formula  space group  functional  result  observed
Na2PmErTe4  P2/m  r2SCAN+rVV10  formation energy -1.56 eV per atom  -
C24H24I2S2Si2  P-1, triclinic  r2SCAN+rVV10  volume 11.5 Å³ per atom  volume 12.04 Å³/atom (293 K, diffraction)
CsBa2PaS5  Immm, orthorhombic  r2SCAN+rVV10  volume 32.9 Å³ per atom  -
La8Ir5Ag  I-4, tetragonal  r²SCAN  elastic constant (C16) -1.0 GPa  -
P  P-3m1, trigonal  r2SCAN+rVV10  gap slope with pressure -504 meV/GPa; theoretical gap slope with log volume 8.82 eV; theoretical least direct gap slope with log volume 1.51 eV; hydrostatic bulk modulus 17.5 GPa  P (black, Cmce): bulk modulus 30.4 GPa (298 K, isothermal)
SrCuZn(PO4)2  P-1, triclinic  r²SCAN  bulk over shear modulus 2.03; longitudinal sound speed 5.91 km/s; transverse sound speed 3.22 km/s; mean sound speed 3.60 km/s; Debye temperature 472 K; minimum lattice thermal conductivity 1.3 W/(m K)  -
PbTaNbO6  P-31c, trigonal  r2SCAN with spin–orbit coupling  valence spin splitting 0.00 meV; valence spin splitting coefficient α 0.00 eV Å; conduction spin splitting 0.00 meV; conduction spin splitting coefficient α 0.00 eV Å  -
LaY15O24  C2, monoclinic  r²SCAN  bulk modulus 146 GPa  -